B1 Bi3 Ge5 O18 Po1 (P1, #1) | r2SCANh | theoretical band gap 4.54 eV
Ca7 Cu1 O16 Zn8(120) slab (Pmn2_1, #31) | GGA-PBEsol | surface energy 1.20 J/m2
La1 O4 Ta1 (P2/c, #13) | r2SCAN0 | volume 13.6 Å³/atom; vs experimental value: La1 O4 Ta1 (Cmc21): volume 13.72 Å³/atom (diffraction)
In3 S2 Se3 Ti1 (Pm, #6) | HSE | theoretical band gap 0.00 eV
Hf2 Li2 N4 Sr1 (R-3m, #166) | r²SCAN | volume 11.8 Å³/atom
cubic ZrO2 | r²SCAN | volume 11.0 Å³/atom; vs experimental value: volume 10.99 Å³/atom (diffraction)
Al9 C2 Rb2 Sc1 Se12 (P-4m2, #115), B atom occupying a C lattice site (BC) | the study of a defect (r2SCAN, against HSE06's band edges, with one trapped carrier's self-interaction removed) | defect's formation energy in mid-gap, under the growth that favours it 1.11 eV
Ni5AlTe2 (I4/mmm) | GGA-PBEsol | shear modulus 43 GPa | Young's modulus 109 GPa
In1 Sb3 Se6 (P2_1/m, #11) | r2SCAN+rVV10 | shear modulus 17 GPa | Young's modulus 42 GPa
KCuS (Pnma) | r²SCAN | net magnetic moment 0.00 μB/atom
Hf6 N3 Zn1(30-2) slab (P2_1/m, #11) | r²SCAN | surface energy 1.86 J/m2
As1 Bi3 Te3 (Pm, #6) | r2SCAN+rVV10 | net magnetic moment 0.00 μB/atom
Mo1 O6 Sc2 (P321, #150) | r²SCAN | volume 11.6 Å³/atom
ScAl3C3 (P63/mmc) | r2SCANh | formation energy -0.51 eV/atom
Cl2 Pt4 Sb4 Sr5 (R-3m, #166) | r2SCAN+rVV10, with faces that a learned potential relaxed and DFT didn't | formation energy of a 5 nm particle, from slabs that a learned potential relaxed and DFT didn't -1.283 eV per atom
Mn3O3(AsO4) (Cm) | r²SCAN | volume 11.9 Å³/atom
Al1 O1 Sn1 Ti6(111) slab (Pmn2_1, #31) | r²SCAN | surface energy 1.94 J/m2
SrMg2N2 (P-3m1) | HSE | theoretical least direct gap 2.95 eV | density 3.83 g/cm³ | energy above competing phases -22 meV/atom
Zn2P2O7 (C2/c), carriers: electrons | HSE06 with spin-orbit coupling where it matters, at 300 K | density-of-states mass of the electrons in HSE06 0.45 mₑ
Ba1 Li2 S4 Sn1 (I-42m, #121) | r2SCAN+rVV10 | shear modulus 22 GPa | Young's modulus 56 GPa
BaAgP (P63/mmc) | r2SCAN+rVV10 | net magnetic moment 0.00 μB/atom
ScHfCN (P4/mmm) | r²SCAN | volume 12.0 Å³/atom
ordered In0.8Ga0.2As (C2, #5) | HSE | net magnetic moment 0.00 μB/atom
Bi1 K1 Pb2 Se4 (C2/m, #12), neutral Pb vacancy (VPb) | r2SCAN+rVV10 | change of the net moment by a vacancy 0.00 μB